Computed values

1. ordered SrAgP$_{0.5}$As$_{0.5}$ (space group #187), P = 4 GPa: r2SCAN (remark: without LO-TO splitting) highest zone-center phonon 245 cm⁻¹
2. PbSn$_4$S$_5$ (space group #166): r2SCAN (remark: without LO-TO splitting) highest zone-center phonon 232 cm⁻¹
3. ordered Si$_{0.5}$Ge$_{0.125}$Sn$_{0.375}$ (space group #3), uniaxial strain ε = +2.4% along [001]: r2SCAN (remark: without LO-TO splitting) highest zone-center phonon 414 cm⁻¹
4. GaAl$_2$As$_3$ (space group #44), P = 3 GPa: r2SCAN (remark: without LO-TO splitting) highest zone-center phonon 380 cm⁻¹
5. Cu$_8$Ga (space group #139), with the lattice vectors of Pd$_8$Ga: PET-OMat-S (machine-learned potential) (remark: without LO-TO splitting) highest zone-center phonon 120 cm⁻¹
6. 2H-gallium arsenide, [0001], [11$\bar{2}$0] shear strain component = +2.25%: LDA (remark: without LO-TO splitting) highest zone-center phonon 275 cm⁻¹; vs measured: GaAs (P63mc): highest zone-centre phonon 267 cm⁻¹ (nanostructure, Raman scattering at room temperature)
7. Ga$_2$AlSb$_2$As (space group #44): r2SCAN (remark: without LO-TO splitting) highest zone-center phonon 329 cm⁻¹
8. YGa$_4$N$_5$ (space group #87): PET-OMAD-S+D3(BJ) (machine-learned potential) (remark: without LO-TO splitting) highest zone-center phonon 667 cm⁻¹